{"formula": "orthorhombic Nb₂O₅", "sg": "Pmmn", "xc": "DFT-PBEsol", "ρ [g/cm³]": 4.536, "nearest-neighbor distance averaged over all atoms [Å]": 1.860, "unit cell dimension a [Å]": 3.819, "lattice constant b [Å]": 12.89, "lattice constant c [Å]": 3.953, "average distance between Nb and its 6 nearest neighbours [Å]": 2.003, "experimental value": "Nb2O5 (phase not stated): density = 4.47 g/cm³ (given as specific gravity)"}
{"formula": "orthorhombic VTi₃Si₄", "sg": "Pmmm", "case": "neutral Si antisite on the vanadium site (Si_V), 32-site supercell, all Δμ = 0 relative to the elemental phases", "xc": "PET-OMat-S (machine-learned potential)", "defect formation energy [eV]": 0.97}
{"formula": "monoclinic Te", "sg": "C2", "xc": "PBE+D3(BJ)", "average volume per atom [Å³ per atom]": 32.1, "experimental value": "Te (P3121): volume = 33.99 Å³/atom (diffraction)"}
{"formula": "In3Ga2P3As2", "sg": "R3m", "xc": "PET-OMat-S (machine-learned potential)", "Voigt–Reuss–Hill shear modulus [GPa]": 32.60, "VRH Young's modulus [GPa]": 82.44, "elastic constant C11 [GPa]": 105.7, "elastic constant C12 [GPa]": 36.61, "elastic constant C13 [GPa]": 29.75, "elastic constant C33 [GPa]": 121.6}
{"formula": "Na2BrCl", "sg": "P4/mmm", "xc": "PET-OMat-S (machine-learned potential)", "incompressibility [GPa]": 21}
{"formula": "orthorhombic Ti₂N₂O", "sg": "Cmc2₁", "case": "(010)-oriented surface, 12.1 Å thick film", "xc": "DFT-PBE", "nearest-neighbor distance averaged over all atoms [Å]": 1.833, "separation of the film's two opposite outermost atomic planes [Å]": 11.83, "shortest interatomic distance [Å]": 1.762}
{"formula": "tetragonal MnFeNi₂", "sg": "I-4m2", "case": "(100)-oriented surface, 3.6 Å thick film", "xc": "DFT-PBEsol", "magnetization M [Bohr magnetons per atom]": 2.13}
{"formula": "monoclinic TiWNi₄", "sg": "C2/m", "xc": "DFT-PBE", "unit cell dimension a [Å]": 8.562, "lattice constant b [Å]": 2.749, "lattice constant c [Å]": 6.921, "ρ [g/cm³]": 10.40, "nearest-neighbor distance averaged over all atoms [Å]": 2.557, "β angle of the conventional unit cell [deg]": 113.8}